Pt2Si in I4/mmm, +2.4% biaxial strain in the (110) plane by PET-MAD-S 1.6 (machine-learned potential) (remark: doubtful; without LO-TO splitting) -> top optical phonon 305 cm-1
open-framework Si (Si24) in Cmcm by PBE -> volume 22.0 Å³/atom; vs expt.: Si (Fd-3m): volume 20.02 Å³/atom (diffraction)
Sc₂Cd₃SnO₈ in Cm, monoclinic, +3% uniaxial strain along [001] by PBEsol -> hole mass (harmonic mean over directions) 4.271 m_e, energy relative to the unstrained cell 3.383 meV/atom, uniaxial stress, positive in tension 2.803 GPa
CaCdZn6S8 in P-42m by PBE+D3(BJ) -> mean electron mass 0.18 m_e
KCaF3 in Pm-3m by PBEsol -> lowest optical phonon at the zone centre (negative if imaginary) -50.36 cm⁻¹
Mn₂CoO₃ in P3̄m1, trigonal by PBE -> energy of formation -1.04 eV/atom
SnGeSi₆ in P4̄2m, tetragonal by MACE-MPA-0 (machine-learned potential) -> bulk modulus 78 GPa
rocksalt VN by PET-OMAD-S (machine-learned potential) -> energy of formation -1.20 eV/atom; vs expt.: formation enthalpy -218 kJ/mol (face centred cubic)
FePt2Ni in Cmmm, +2% biaxial strain in the (001) plane by r2SCAN -> net moment 0.00 μB/atom
ScAl₅N₆ in C2/m, monoclinic, +2% uniaxial strain along [010] by PET-OMat-S+D3(BJ) (machine-learned potential) -> volume 8.9 Å³/atom
SiGe in Imm2, +2% biaxial strain in the (001) plane by GFN1-xTB (tight binding) -> volume 23.7 Å³/atom
BiFe7O12 in Cm by r2SCAN -> net moment 0.25 μB/atom